Benchmark for Li2ZnGe (F-43m)

Volume. Calculations give 14.29 Å³/atom with PBE0, 14.66 Å³/atom with PBE, 13.9 Å³/atom with MS2, 14.48 Å³/atom with LAK, 14.32 Å³/atom with HSE06, 14.39 Å³/atom with rev-vdW-DF2, 13.34 Å³/atom with LDA, 14.03 Å³/atom with PET-MAD-S 1.6 (machine-learned potential), 14.11 Å³/atom with r2SCANh, 14.17 Å³/atom with r2SCAN, 15.39 Å³/atom with BLYP, 14.01 Å³/atom with r2SCAN+D4, 14.61 Å³/atom with PET-OMat-S (machine-learned potential) and 14.01 Å³/atom with PBEsol. Measurements give 14.28 Å³/atom (diffraction).

Lattice constant a. Calculations give 5.976 Å with LDA, 6.129 Å with rev-vdW-DF2, 6.076 Å with r2SCAN+rVV10, 6.117 Å with HSE06, 6.113 Å with vdW-DF-cx, 6.115 Å with PBE0, 6.087 Å with r2SCAN0, 6.197 Å with BEEF-vdW, 6.168 Å with PBE, 6.099 Å with r2SCAN, 6.074 Å with PBEsol, 6.363 Å with vdW-DF2, 6.079 Å with AM05 and 6.148 Å with LAK. In the lab it is 6.14 Å.